r²SCAN+U predicts that KMoO2 (R-3m) has a largest atomic moment of 1.78 μB, a magnetisation of 0.00 T and a lead of parallel spins over the best other order of -61 meV per magnetic atom. DFT (r2SCAN) predicts that Co4MnY (#186) has a largest atomic moment of 3.94 μB, a magnetisation of 1.43 T, a size of the spin polarisation at Fermi level of 71 % and a lead of parallel spins over the best other order of 115 meV per magnetic atom. DFT (r2SCAN) predicts that LiLa2OsO6 (R-3) has a largest atomic moment of 1.32 μB, a magnetisation of 0.00 T and a lead of parallel spins over the best other order of -32 meV per magnetic atom. Experiment gives LiLa2OsO6 (P21/c) an ordered moment of 1.81 μB (powder, for Os, 3.5 K, neutron diffraction). r²SCAN+rVV10 gives TiPtGa (P63/mmc) a largest atomic moment of 0.39 μB, a magnetisation of 0.00 T, a size of the spin polarisation at Fermi level of 0.0 % and a lead of parallel spins over the best other order of -8 meV per magnetic atom. DFT (r2SCAN) gives RbNiF4 (I4/mcm) (remark: the magnetic order is undecided) a largest atomic moment of 0.93 μB, a magnetisation of 0.14 T, a size of the spin polarisation at Fermi level of 100 % and a lead of parallel spins over the best other order of 4 meV per magnetic atom. r²SCAN+rVV10 predicts that orthorhombic Cr$_{3}$K$_{2}$S$_{4}$ (No. 69) (remark: the magnetic order is undecided) has a largest atomic moment of 3.18 μB, a magnetisation of 0.00 T and a lead of parallel spins over the best other order of -302 meV per magnetic atom. r²SCAN+U predicts that YMnO3 (R3) has a largest atomic moment of 3.82 μB, a magnetisation of 0.81 T and a lead of parallel spins over the best other order of 54 meV per magnetic atom. When YMnO3 (hexagonal, P63cm) is measured, the ordered moment is 3.24 μB (for Mn, 6 K, neutron powder diffraction) and the saturation moment per atom is 0.04 μB (in a saturating field, average per Mn over oxygen-deficient strained film on Al2O3 with coexisting ferromagnetic and antiferromagnetic regions, SQUID magnetometry). PBE+U predicts that Ba5Mn2O9 (Imm2) has a largest atomic moment of 2.70 μB, a magnetisation of 0.00 T and a lead of parallel spins over the best other order of -1 meV per magnetic atom. r²SCAN+rVV10 predicts that monoclinic K$_{2}$O$_{8}$Pt$_{3}$ (No. 12) (remark: the magnetic order is undecided) has a largest atomic moment of 0.22 μB, a magnetisation of 0.00 T, a size of the spin polarisation at Fermi level of 0.0 % and a lead of parallel spins over the best other order of 0.0 meV per magnetic atom. DFT (r2SCAN) predicts that cubic BNi$_{3}$Pt (No. 221) has a largest atomic moment of 0.23 μB, a magnetisation of 0.18 T, a size of the spin polarisation at Fermi level of 18 % and a lead of parallel spins over the best other order of 2.1 meV per magnetic atom. r²SCAN+U gives orthorhombic F$_{5}$Mn$_{2}$ (No. 65) (remark: the magnetic order is undecided) a largest atomic moment of 3.77 μB, a magnetisation of 0.00 T, a size of the spin polarisation at Fermi level of 0.0 % and a lead of parallel spins over the best other order of -3 meV per magnetic atom. DFT (r2SCAN) gives tetragonal CoCr$_{4}$GaSi$_{2}$ (No. 140) a largest atomic moment of 2.59 μB, a magnetisation of 0.00 T, a size of the spin polarisation at Fermi level of 0.0 % and a lead of parallel spins over the best other order of -184 meV per magnetic atom. r²SCAN+U gives rhombohedral Ba$_{3}$MnO$_{9}$Tc$_{2}$ (No. 160) a largest atomic moment of 2.65 μB, a magnetisation of 0.17 T and a lead of parallel spins over the best other order of -97.9 meV per magnetic atom. r²SCAN+rVV10 predicts that tetragonal MnNSbZr (No. 129) has a largest atomic moment of 3.85 μB, a magnetisation of 0.00 T, a size of the spin polarisation at Fermi level of 0.0 % and a lead of parallel spins over the best other order of -246 meV per magnetic atom. DFT-PBE gives hexagonal CaCo$_{5}$ (No. 191) a largest atomic moment of 1.74 μB, a magnetisation of 1.10 T, a size of the spin polarisation at Fermi level of 82 % and a lead of parallel spins over the best other order of 87 meV per magnetic atom. r²SCAN+rVV10 predicts that ReClF3 (P4/nmm) has a largest atomic moment of 1.30 μB, a magnetisation of 0.00 T and a lead of parallel spins over the best other order of -142 meV per magnetic atom. DFT (r2SCAN) predicts that Cs2Pd3TlS2 (P-3m1) has a largest atomic moment of 0.23 μB, a magnetisation of 0.00 T, a size of the spin polarisation at Fermi level of 0.0 % and a lead of parallel spins over the best other order of 0.0 meV per magnetic atom. r²SCAN+rVV10 predicts that tetragonal Ba$_{3}$Cl$_{2}$O$_{5}$Yb$_{2}$ (No. 139) (remark: the magnetic order is undecided) has a largest atomic moment of 0.92 μB, a magnetisation of 0.00 T and a lead of parallel spins over the best other order of -1 meV per magnetic atom. r²SCAN+U predicts that orthorhombic F$_{4}$LiW (No. 65) has a largest atomic moment of 1.48 μB, a magnetisation of 0.48 T and a lead of parallel spins over the best other order of 0.9 meV per magnetic atom. r²SCAN+rVV10 gives monoclinic CrSbTe (No. 14) a largest atomic moment of 3.17 μB, a magnetisation of 0.48 T, a size of the spin polarisation at Fermi level of 46 % and a lead of parallel spins over the best other order of 36 meV per magnetic atom. hybrid DFT (HSE06) predicts that tetragonal F$_{6}$MnPdTl$_{2}$ (No. 123) has a largest atomic moment of 4.22 μB, a magnetisation of 0.00 T and a lead of parallel spins over the best other order of -44 meV per magnetic atom. DFT (r2SCAN) gives tetragonal CuF$_{6}$Sr$_{2}$ (No. 139) a largest atomic moment of 0.74 μB, a magnetisation of 0.00 T and a lead of parallel spins over the best other order of -2 meV per magnetic atom. r²SCAN+U gives tetragonal Mn$_{24}$Na$_{5}$O$_{48}$ (No. 83) (remark: the magnetic order is undecided) a largest atomic moment of 2.98 μB, a magnetisation of 1.08 T and a size of the spin polarisation at Fermi level of 100 %. r²SCAN+rVV10 predicts that NaGdSe2 (R-3m) has a largest atomic moment of 6.99 μB, a magnetisation of 0.00 T and a lead of parallel spins over the best other order of -2 meV per magnetic atom. DFT-PBE gives tetragonal CoPt$_{2}$ (No. 140) a largest atomic moment of 2.01 μB, a magnetisation of 0.74 T, a size of the spin polarisation at Fermi level of 68 % and a lead of parallel spins over the best other order of 37 meV per magnetic atom. DFT (r2SCAN) gives Na2NiSnO4 (P2/m) a largest atomic moment of 1.65 μB, a magnetisation of 0.00 T and a lead of parallel spins over the best other order of -5 meV per magnetic atom. r²SCAN+U predicts that tetragonal Fe$_{2}$O$_{4}$Pb (No. 82) has a largest atomic moment of 3.71 μB, a magnetisation of 0.00 T and a lead of parallel spins over the best other order of -300 meV per magnetic atom. DFT (r2SCAN) predicts that cubic nickel chromite has a largest atomic moment of 2.41 μB and a magnetisation of 0.65 T. As measured, it has a saturation moment per atom of 0.043 μB (spinel). As measured, NiCr2O4 (Fddd) has an ordered moment of 1.83 μB (for Ni, 2 K, neutron powder diffraction). DFT (r2SCAN) predicts that orthorhombic GdPaPt$_{2}$ (No. 59) has a largest atomic moment of 7.07 μB, a magnetisation of 0.00 T and a size of the spin polarisation at Fermi level of 0.0 %. DFT (r2SCAN) predicts that tetragonal CNNpTh (No. 129) has a largest atomic moment of 2.84 μB, a magnetisation of 0.00 T, a size of the spin polarisation at Fermi level of 0.0 % and a lead of parallel spins over the best other order of -71.7 meV per magnetic atom. r²SCAN+U predicts that monoclinic Ca$_{4}$MnO$_{5}$ (No. 12) has a largest atomic moment of 4.31 μB, a magnetisation of 0.00 T and a lead of parallel spins over the best other order of -5 meV per magnetic atom. r²SCAN+U predicts that tetragonal ClO$_{7}$Ra$_{2}$Si$_{2}$V (No. 100) has a largest atomic moment of 1.53 μB, a magnetisation of 0.00 T and a lead of parallel spins over the best other order of -2 meV per magnetic atom.